According to evGW0 from PBE, CsCl-type TlCl has an evGW0 direct band gap of 3.66 eV. Experiment gives TlCl (Pm-3m) a smallest direct gap of 3.41 eV (CsCl structure, 4.2 K, X6+ to X6-).
According to evGW0 from r2SCAN, HgZnSiTe4 (I-4) has an evGW0 direct band gap of 1.86 eV.
At the evGW0 from r2SCAN level, KBaAs (F-43m) shows an evGW0 direct band gap of 2.44 eV.
According to evGW0 from r2SCAN, LiSi2N3 (Cmc21) has an evGW0 direct band gap of 8.09 eV.
According to evGW0 from r2SCAN, defect chalcopyrite ZnIn2Se4 has an evGW0 direct band gap of 2.34 eV. In the lab, it shows a smallest direct gap of 1.82 eV (thiogallate, 300 K, optical).
According to evGW0 from r2SCAN, RhBO3 (R-3c) has an evGW0 direct band gap of 3.11 eV.
According to evGW0 from r2SCAN, LiBiS2 (P-3m1) has an evGW0 direct band gap of 2.18 eV.
At the evGW0 from r2SCAN level, chalcopyrite MgSiN2 shows an evGW0 direct band gap of 5.93 eV. As measured, MgSiN2 (Pna21) has a smallest direct gap of 6.35 eV (film, optical transmittance).
According to evGW0 from r2SCAN, Li2BaSiS4 (I-42m) has an evGW0 direct band gap of 4.88 eV.
At the evGW0 from r2SCAN level, SrGa4As4 (P-3m1) shows an evGW0 direct band gap of 0.49 eV.
At the evGW0 from r2SCAN level, KBeSb (P-6m2) shows an evGW0 direct band gap of 2.23 eV.
At the evGW0 from PBE level, NiAs-type MgTe (P63/mmc) shows an evGW0 direct band gap of 3.19 eV. As measured, MgTe (F-43m) has a band gap of 3.6 eV.
At the evGW0 from r2SCAN level, Li2GeO3 (P61) shows an evGW0 direct band gap of 7.00 eV. Measurements on Li2GeO3 (Cmc21) find an optical gap of 6.0 eV.
According to evGW0 from r2SCAN, KLiZnS2 (P3m1) has an evGW0 direct band gap of 3.94 eV.
According to evGW0 from r2SCAN, NaLiHgS2 (P3m1) has an evGW0 direct band gap of 2.18 eV.
At the evGW0 from PBE level, Sr3SbI3 (Pm-3m) shows an evGW0 direct band gap of 2.68 eV.